According to HSE06@PBE, Sb substituting for S in HgS (P3221) (1 in 12) (remark: doubtful) has a calculated maximum gap around the Fermi energy of 0.866 eV. Measurements on undoped HgS (α (cinnabar, hexagonal), P3121) find a band gap of 2.0 eV. According to PET-MAD-S 1.6 (machine-learned potential), D03 WTa3 has an elastic Debye temperature θD of 203.6 K. At the LDA level, a 2D sheet of 1T-titanium diselenide (3-layer slab) shows a workfunction of 5.63 eV. According to SevenNet-l3i5 (machine-learned potential), Ga8Al4C3 (C2) has an enthalpy of formation of 0.20 eV atom⁻¹. At the GGA-PBE level, the (11-20) surface of GaAlN2 (P3m1) (9.4 Å film) shows an electron affinity of 3.41 eV. At the LDA level, B20 RuGe(001) surface (P213) (9.6 Å thick film) shows a specific surface energy of 2.02 J/m². According to r²SCAN, Pd2GeSi (P21) has a DOS within ~0.2 eV of EF of 0.283 states/eV per atom. At the GGA-PBEsol level, In3SbBi2 (P3m1) shows a DOS within ~0.4 eV of EF of 0.101 states/eV per atom. At the LAK level, the point defect Mn_Mo in bcc molybdenum (on 1 of 32 sublattice sites) (remark: doubtful: the cells may be in different spin or electronic states, so their differences needn't come from the stated change) shows a DOS within ~0.4 eV of EF of 0.500 states/eV per atom, a spin polarization ratio near the Fermi energy of 4.02 %, a M_tot per cell of 2.359 μ_B and a highest spin moment of any atom of 3.563 μ_B. At the r²SCAN level, Ni2ZnO4 (Fd-3m) shows a magnetic moment of 0.29 μB per atom. According to r²SCAN, a neutral B interstitial in LaYCu2Sb4 (P4mm) (32-atom cell) has a DOS within ~0.4 eV of EF of 0.238 states/eV per atom. According to GGA-PBEsol, orthorhombic tridymite (SiO2) (C2221) has an a-axis length of 5.001 Å, a b lattice parameter of 8.877 Å, a unit cell dimension c of 8.316 Å, a density ρ of 2.162 g/cc, a mean nearest-neighbor separation of 1.615 Å and a smallest interatomic separation of 1.610 Å. When it is measured, a = 5.034, b = 8.755, c = 8.212 Å (diffraction, on the paper's own axes) and the density is 2.26 g/cm³ (α-tridymite, natural mineral). At the r²SCAN level, the (10-10) surface of Mg3Zn2CdO6 (P31m) (10.0 Å film) shows a mean nearest-neighbor separation of 1.944 Å, an extent of the slab's atomic coordinates along the surface normal of 8.733 Å and a smallest interatomic separation of 1.856 Å. According to r²SCAN, the point defect Va_N[0] (site 1 of 3) in Hf4N3 (R3m) (28-site supercell, μ_Hf at the Hf-rich limit) (remark: doubtful: it includes the strain energy of another functional's geometry) has a defect formation enthalpy ΔHf of 0.10 eV. According to LDA, FeNi(10-10) surface (R-3m) (4.4 Å thick film) (remark: doubtful: it includes the strain energy of another functional's geometry) has a specific surface energy of 3.08 J/m². According to r²SCAN, Mo2Ti2CN(100) surface (Imm2) (8.4 Å thick film) (remark: doubtful: it includes the strain energy of another functional's geometry) has a specific surface energy of 2.07 J/m². At the GGA-PBEsol level, the point defect Va_Ni[0] (next to 3 Al, 1 Sb and 4 Ti) in AlNi2Ti2Sb (R3m) (24-atom supercell, elemental reference states) shows a defect formation enthalpy ΔHf of 2.76 eV. At the GGA-PBEsol level, TaSi3C4(11-20) surface (P3m1) (6.3 Å thick film) shows a VBM depth below vacuum of 4.60 eV. According to GGA-PBEsol, the (11-20) surface of In5P2As3 (R3m) (4.2 Å film) has an electron affinity of 3.63 eV. According to RPBE, a thin film exposing the (10-10) face of BiRh (approximately 7 Å thick) (remark: doubtful) has a DOS within ~0.2 eV of EF of 0.857 states/eV per atom. According to rev-vdW-DF2, Ge2PBr (Pmn21) has an enthalpy of formation of -0.29 eV atom⁻¹. At the GGA-PBE level, silver perrhenate scheelite(001) surface (8.7 Å thick film) shows a VBM depth below vacuum of 7.50 eV. According to GGA-PBEsol, Cd2Pt5Pd7Li2 (I-42m) has a volume per atom of 14.8 A^3/atom. At the GGA-PBE level, a (010) film of NiCu2 (about 7 Å thick, with Au for the outermost Cu) (remark: doubtful) shows a DOS within ~0.2 eV of EF of 0.828 states/eV per atom. At the GGA-PBE level, Fe substituting for Ti in Ba2SnTiO6 (Fm-3m) (1 in 4) shows a M_tot per cell of 4 μ_B and a highest spin moment of any atom of 3.061 μ_B. At the GGA-PBE level, SnSi2(101) surface (I41/amd) (slab thickness 12.0 Å, H-passivated) shows a VBM depth below vacuum of 4.35 eV. According to LDA, a (010) film of CoFe (about 10 Å thick ({110} on the underlying cubic axes), with W for the outermost Fe) has a magnetic moment of 1.22 μB per atom. According to r²SCAN, the (110) surface of zinc-blende GaN (F-43m) (11.3 Å film) has a specific surface energy of 2.02 J/m². At the HSE06@PBE level, tungsten disulfide (P63/mmc) shows a calculated maximum gap around the Fermi energy of 1.385 eV and a calculated ε(lowest unoccupied) − ε(highest occupied) of 1.385 eV. Measurements on WS2 (P63/mmc) find a band gap of 1.35 eV (2H). At the GGA-PBE level, CdLa2Si (Amm2) shows an enthalpy of formation of -0.46 eV atom⁻¹. According to GGA-PBEsol, WHfCN(11-20) surface (P3m1) (8.9 Å thick film) has a workfunction of 4.22 eV. At the GGA-PBE level, PTO (R3m) shows an a-axis length of 5.640 Å, a unit cell dimension c of 7.049 Å, a density ρ of 7.775 g/cc, a mean nearest-neighbor separation of 1.991 Å and an avg. distance from Pb to its 12 NNs of 2.861 Å. Measurements on PbTiO3 (macedonite, tetragonal, P4mm) find a density of 7.82 g/cm³ (natural mineral).